Computed values

MnSr2SO6 (space group Fm-3m, No. 225)
functional: PET-OMat-S (machine-learned potential)
remark: not the ground state
softest optical mode frequency at q = 0 (negative if unstable): 68.79 1/cm

SrAgSb (space group P63/mmc)
functional: PET-OMAD-S (machine-learned potential)
mean atomic volume: 27.4 Å³/atom
observed: volume = 27.93 Å³/atom (diffraction)

SbS (space group P-3m1, No. 164), +2.25% shear strain between [11-20] and [0001]
functional: rVV10
remark: without LO-TO splitting
ω_max(Γ): 256 1/cm

AuRbS (space group P-6m2, No. 187)
functional: DFT (LDA)
mean atomic volume: 25.0 Å³/atom
observed: AuRbS (Cmcm): volume = 29.63 Å³/atom (diffraction)

SnZnPb2Se4 (space group P2/m, No. 10)
functional: PET-OMAD-S (machine-learned potential)
softest optical mode frequency at q = 0 (negative if unstable): -31.33 1/cm

Al3CuAs2Se2 (space group P-4m2, No. 115)
functional: TASK
directionally averaged hole effective mass (harmonic mean): 0.706 m₀

Sc2AsSe (space group P4/mmm, No. 123)
functional: rev-vdW-DF2
mean atomic volume: 20.0 Å³/atom

In3AlV2Hf (space group Fmm2, No. 42)
functional: DFT (r2SCAN)
average distance from Al to its 9 nearest neighbors: 2.780 Å

LiKO (space group Cmce, No. 64)
functional: MACE-MPA-0 (machine-learned potential)
mean atomic volume: 15.5 Å³/atom

FeNiAl2 (space group P4/mmm), on the lattice of FePdAl2
functional: MACE-MPA-0 (machine-learned potential)
softest optical mode frequency at q = 0 (negative if unstable): 128.0 1/cm

Sb3GaSe4Te2 (space group Cm, No. 8)
functional: DFT (LDA)
remark: doubtful: the gap is so narrow that the bands may be inverted
directionally averaged hole effective mass (harmonic mean): 0.284 m₀

ordered SrLuCuSe1.5S1.5 (space group Cm, No. 8), -1.5% uniaxial strain along [010]
functional: PET-MAD-S 1.6 (machine-learned potential)
mean atomic volume: 22.2 Å³/atom

MoN2F4 (space group P-1), -0.8% uniaxial strain along [100]
functional: LDA+SOC
highest spin magnetic moment among all atomic sites: 1.679 Bohr magnetons
maximum on-site orbital magnetic moment (absolute value): 0.183 Bohr magnetons

Al4N3P (space group P-43m), +1.5% biaxial strain in the (001) plane
functional: DFT-PBEsol
remark: without LO-TO splitting
ω_max(Γ): 571 1/cm

zinc-blende AlAs (space group F-43m), +2% biaxial strain in the (111) plane, other dimensions held
functional: PBEsol+D4
softest optical mode frequency at q = 0 (negative if unstable): 342.1 1/cm
mean high-frequency relative permittivity: 9.675
static refractive index n(0) averaged over directions: 3.110
linear birefringence (e-ray index minus o-ray index): -0.028
observed: unstrained AlAs (F-43m): refractive index = 3.1 (approximate); unstrained AlAs (zincblende, F-43m): electronic permittivity = 8.16

InCoPdSc (space group F-43m, No. 216)
functional: WC
magnetic moment per atom: 0.22 Bohr magnetons per atom

Zr3SeS5 (space group R3)
functional: r2SCAN+D3(BJ)
mean atomic volume: 23.3 Å³/atom

Ag3AsSe4 (space group P-43m, No. 215), -2.4% biaxial strain in the (111) plane, other dimensions held
functional: HISS
remark: doubtful
calculated Eg (direct): 1.159 eV

cubic TiS2
functional: DFT (r2SCAN)
remark: without LO-TO splitting
ω_max(Γ): 382 1/cm

A15 IrNb3
functional: DFT (r2SCAN)
ΔHf: -0.49 eV/atom

Sn2AlMgBa (space group I-4m2, No. 119), +0.75% shear strain between [001] and [100]
functional: PET-MAD-S 1.6 (machine-learned potential)
E_strain: 0.079 meV/atom
shear stress σs: 0.127 GPa

W6GeSi (space group Pm-3)
functional: hybrid DFT (HSE06)
mean atomic volume: 15.0 Å³/atom

w-BN (space group P63mc), +1.12% shear strain between [1-100] and [11-20]
functional: hybrid DFT (HSE06)
remark: without LO-TO splitting
ω_max(Γ): 1156 1/cm
observed: unstrained BN (hexagonal, AA' stacking, P63/mmc): highest zone-centre phonon = 1367 cm⁻¹ (infrared spectroscopy)

SnGa2CdO6 (space group P-3m1, No. 164)
functional: SevenNet-l3i5+D3(BJ) (machine-learned potential)
K0: 96 GPa

SrNa2SbF (space group P4/mmm, No. 123)
functional: hybrid DFT (HSE06)
mean atomic volume: 23.5 Å³/atom

ordered Mg0.5Cd0.25Zn0.25O (space group R-3m, No. 166)
functional: v2-sregTM
calculated bandgap energy: 2.00 eV

RbMgSbCl6 (space group P312)
functional: DFT-PBEsol
ε(0): 8.6

GaMg3CaSr (space group R3m, No. 160)
functional: PET-OMat-S (machine-learned potential)
frequency of the highest optical mode at Γ in the computed cell: 298.3 1/cm
mixing enthalpy with respect to R-3m Ca2Mg3Ga and R-3m Sr2Mg3Ga: 1.584 meV/atom

CdCuAgSiTe4 (space group I-4, No. 82), -1% biaxial strain in the (110) plane
functional: DFT-PBEsol
E_strain: 1.516 meV/atom
average in-plane stress (tensile positive): -0.846 GPa

SnAgP (space group R3m, No. 160)
functional: DFT-PBEsol
K0: 51 GPa

ordered Ca0.8Sr0.2O (space group I4/m, No. 87)
functional: GW (G₀W₀@r2SCAN)
calculated bandgap energy: 5.85 eV

ScSbCo2O6 (space group R3)
functional: SCAN+rVV10
remark: not the ground state
magnetic moment per atom: 0.60 Bohr magnetons per atom